| Compound | Space group | Case | Theory | V/N [Å³/atom] | measured |
|---|---|---|---|---|---|
| CdI2-type MgI2 | P-3m1 | +1.6% biaxial strain in the (0001) plane | optB88-vdW | 36.0 | unstrained MgI2 (P-3m1): volume = 34.18 Å³/atom (150 K, diffraction) |
| TiSiO4 | P21/c | - | MACE-MPA-0 (machine-learned potential) | 9.2 | - |
| Mo4SSe5Te2 | Pm | - | PBE+D3(BJ) | 20.4 | - |
| InAuSb₂ | R3m, No. 160 | - | PET-MAD-S 1.6 (machine-learned potential) | 31.8 | - |